Computed values

Calculations on Ag2IrGa (space group P4mm, tetragonal) with r2SCAN yield a cell volume per atom of 16 A^3/atom.

With r2SCAN, we obtain for Ni2NbSi (space group I4/mmm, tetragonal) an E_form of -0.4 eV atom⁻¹.

Calculations on HfPtCu (space group Cmcm, orthorhombic) with r2SCAN yield an E_form of -0.8 eV atom⁻¹.

Calculations on BiVO3 (space group P21/c) with r2SCAN+U yield a maximum local magnetic moment of 1.54 Bohr magnetons, a μ_0M_s of 0.00 T and an E(lowest non-FM order) − E(FM) of -0.9 meV per magnetic atom.

In the lab, CaIrO3 (post-perovskite, Cmcm) shows a band gap of 0.34 eV (resistivity). With r2SCAN, we obtain for orthorhombic perovskite CaIrO3 a calculated energy gap of 0.0 eV.

With r2SCANh, we obtain for Sr2Mn2NCl5 (space group P-421m, tetragonal) an E_form of -2.1 eV atom⁻¹.

With r2SCAN, we obtain for the (201) surface of CaFe2Ge2 (space group C2/m) an E_surf of 1.1 J/m^2.

Calculations on AuRuF7 (space group P212121) with r2SCAN+rVV10 yield a theoretical density of 5.57 g/cm³, a ΔE vs. competing phases of 8 meV per atom and a cohesive energy of the solid of 3.50 eV atom⁻¹.